Simulation summary

BaMg2P2 in P-3m1
functional: DFT-LDA
computed E_gap: 1.06 eV

Sc2GaAlN4 in R3m, same cell size and shape as Sc2InAlN4
functional: DFT-LDA
computed E_gap: 0.71 eV

NaI in Fm-3m, at 1 gigapascals
functional: DFT-LDA
electron effective mass m*: 0.25 m_0

zinc blende ZnO, uniaxial strain ∥ [111]: -4.5%
functional: DFT (PBEsol)
isotropic aggregate V_P: 5.905 km/s
aggregate shear-wave velocity V_S: 2.519 km/s
Debye temperature from elastic constants: 374.9 K
observed: unstrained ZnO (P63mc): longitudinal speed of sound = 6.4 km/s (300 K); unstrained ZnO (wurtzite, P63mc): transverse speed of sound = 2945 m/s, or 2.945 km/s, Debye temperature = 415.8 K (single crystal, 293 K, from elastic constants, ultrasonic pulse)

KTaO3 in Pm-3m, -1% equibiaxial strain in (001)
functional: LAK
cell volume per atom: 12.7 Å³/atom
observed: unstrained KTaO3 (Pm-3m): volume = 12.69 Å³/atom (298 K, diffraction)

cubic GaSb, uniaxial strain ∥ [111]: +0.75%
functional: DFT (r2SCAN)
cell volume per atom: 29.0 Å³/atom

NiCl in Fm-3m
functional: DFT (r2SCAN)
net magnetic moment μ: 0.50 Bohr magnetons per atom

AlB2N2P in I-4m2
functional: MACE-MPA-0 (machine-learned potential)
lowest optical-branch frequency at the BZ center (negative for an imaginary mode): 221.8 cm⁻¹